First-principles data

MnBrCl2 (C2/m, #12) was studied in r2SCAN+U+rVV10, where its max. atomic moment equals 3.79 Bohr magnetons, its μ_0M_s equals 0.00 T and its energy by which FM order is favored over the best competing order equals -11 meV per magnetic atom. VO (C2/m) was studied in r2SCAN+U, where its max. atomic moment equals 2.14 Bohr magnetons, its μ_0M_s equals 0.00 T and its energy by which FM order is favored over the best competing order equals -480 meV per magnetic atom. Bi2MnFeO6 (Pc, #7) was studied in r2SCAN+U+rVV10, where its max. atomic moment equals 3.88 Bohr magnetons, its μ_0M_s equals 0.00 T and its energy by which FM order is favored over the best competing order equals -60 meV per magnetic atom. Within r2SCAN+U, Na2Ac2V3O10 (I4/mmm) is found to have a max. atomic moment of 0.75 Bohr magnetons, a μ_0M_s of 0.00 T and an energy by which FM order is favored over the best competing order of -51 meV per magnetic atom. K2MnI6 (P21/c, #14) was studied in PBE, where its max. atomic moment equals 3.23 Bohr magnetons, its μ_0M_s equals 0.00 T and its energy by which FM order is favored over the best competing order equals 0.0 meV per magnetic atom. Within r²SCAN, BaYMn2O5 (P4/mmm, #123) is found to have a max. atomic moment of 3.54 Bohr magnetons, a μ_0M_s of 0.00 T, a spin polarization ratio at the Fermi energy (absolute value) of 0.0 % and an energy by which FM order is favored over the best competing order of -133 meV per magnetic atom. Measurements on BaYMn2O5 (P4/nmm) find an ordered moment of 2.91 μB (for Mn, powder neutron diffraction) and a saturation moment per atom of 0.1056 μB (powder, magnetization). Ba2PtO2 (I4/m, #87) was studied in HSE06, where its max. atomic moment equals 0.77 Bohr magnetons and its μ_0M_s equals 0.00 T. AgNiCl4 (P2/m, #10) was studied in r2SCAN+rVV10 (remark: the magnetic order is undecided), where its max. atomic moment equals 1.61 Bohr magnetons, its μ_0M_s equals 0.00 T, its spin polarization ratio at the Fermi energy (absolute value) equals 0.0 % and its energy by which FM order is favored over the best competing order equals -3 meV per magnetic atom. Within PBE, Mg3Mn5O12 (P1) is found to have a max. atomic moment of 3.55 Bohr magnetons, a μ_0M_s of 0.00 T and an energy by which FM order is favored over the best competing order of -78 meV per magnetic atom. Within r2SCAN+U, beta-BiFeO3 (Pnma) is found to have a max. atomic moment of 3.95 Bohr magnetons, a μ_0M_s of 0.00 T and an energy by which FM order is favored over the best competing order of -197 meV per magnetic atom. As measured, BiFeO3 (R3c) has a saturation magnetisation of 0.01488 T (film, 298 K, weak ferromagnetism, maximum field 2387 kA/m). As measured, BiFeO3 (rhombohedrally distorted perovskite, R3c) has an ordered moment of 4.11 μB (single crystal, for Fe). KTl3CrF5 (R-3m, #166) was studied in r2SCAN+U, where its max. atomic moment equals 2.98 Bohr magnetons, its μ_0M_s equals 0.00 T and its energy by which FM order is favored over the best competing order equals -205 meV per magnetic atom. Within r²SCAN, LuCoSi (P63mc, #186) is found to have a max. atomic moment of 1.24 Bohr magnetons, a μ_0M_s of 0.00 T, a spin polarization ratio at the Fermi energy (absolute value) of 0.0 % and an energy by which FM order is favored over the best competing order of -59 meV per magnetic atom. Within r2SCAN+U+rVV10, MgMo2O4 (Fd-3m, #227) is found to have a max. atomic moment of 1.74 Bohr magnetons, a μ_0M_s of 0.00 T and an energy by which FM order is favored over the best competing order of -229 meV per magnetic atom. TiTcO4 (P-421m, #113) was studied in r²SCAN, where its max. atomic moment equals 1.58 Bohr magnetons, its μ_0M_s equals 0.00 T and its energy by which FM order is favored over the best competing order equals -106 meV per magnetic atom. Ni2PdI6 (P-31m, #162) was studied in r2SCAN+rVV10, where its max. atomic moment equals 1.41 Bohr magnetons, its μ_0M_s equals 0.00 T and its energy by which FM order is favored over the best competing order equals -23 meV per magnetic atom. YbMnS2 (R-3m, #166) was studied in r²SCAN, where its max. atomic moment equals 4.36 Bohr magnetons, its μ_0M_s equals 0.75 T, its spin polarization ratio at the Fermi energy (absolute value) equals 99 % and its energy by which FM order is favored over the best competing order equals 9 meV per magnetic atom.